DFT results

Calculations on MgGa in I41/a with r2SCAN meta-GGA yield a formation energy of -0.2 eV/atom. In the lab, it shows a formation enthalpy of -0.13474 eV/atom (referred to solid Mg and solid Ga).
With rev-vdW-DF2, we obtain for Pt3Se4 in R-3m a formation energy of -0.3 eV/atom.
With r2SCAN meta-GGA, we obtain for IrGe in Pnma a formation energy of -0.3 eV/atom. In the lab, it shows a formation enthalpy of -66.2 kJ/mol, or -0.343 eV per atom (by direct synthesis calorimetry).
Calculations on CuZnP2O7 in C2 with r2SCAN+U yield a formation energy of -2.1 eV/atom.
Calculations on LiAlTe₂ (lithium aluminum telluride) in I4̄2d, tetragonal with r2SCAN+rVV10 yield a formation energy of -0.8 eV/atom.
Calculations on BaMg₂(PO₄)₂ in P3̄, trigonal with r2SCAN meta-GGA yield a formation energy of -2.9 eV/atom.
Calculations on Ca₂Cu₂Sn in C2/c, monoclinic with r2SCAN meta-GGA yield a formation energy of -0.4 eV/atom.
With r2SCAN meta-GGA, we obtain for Ti6MoCo5 in P4/mmm a formation energy of -0.3 eV/atom.
With r2SCAN meta-GGA, we obtain for NiTa₃S₆ in P6₃22, hexagonal a formation energy of -1.2 eV/atom.
Calculations on Zr₄CuGe in I422, tetragonal with r2SCAN meta-GGA yield a formation energy of -0.4 eV/atom.
With r2SCAN+rVV10, we obtain for Sb3Te2S2 in C2/m a formation energy of -0.1 eV/atom.
With r2SCAN meta-GGA, we obtain for Hf₃Co₄Si₄ in Immm, orthorhombic a formation energy of -0.7 eV/atom.
With r2SCAN+U+rVV10, we obtain for NiTeO3 in Pnma a formation energy of -1.2 eV/atom.
Calculations on Sr₄Mn₃O₁₀ in Cmce, orthorhombic with r2SCAN+U yield a formation energy of -2.6 eV/atom.
With r2SCAN meta-GGA, we obtain for Sc₆S₅ in C2/m, monoclinic a formation energy of -1.9 eV/atom.
With r2SCAN meta-GGA, we obtain for pyrochlore gadolinium zirconate a formation energy of -3.7 eV/atom.